DFT results

When TiCu (P4/nmm) is measured, the formation enthalpy is -22.25 kJ/mol, or -0.1153 eV/atom (calorimetry). At the DFT (r2SCAN) level, TiCu in P6̄m2 shows a formation energy from the elements of 0.2 eV atom⁻¹.
According to Tersoff (force field), 3C-SiC in F-43m (+1% biaxial strain in the (001) plane, other dimensions held) has a strain energy of 3.346 meV atom⁻¹ and a mean biaxial stress (tension positive) of 5.069 GPa.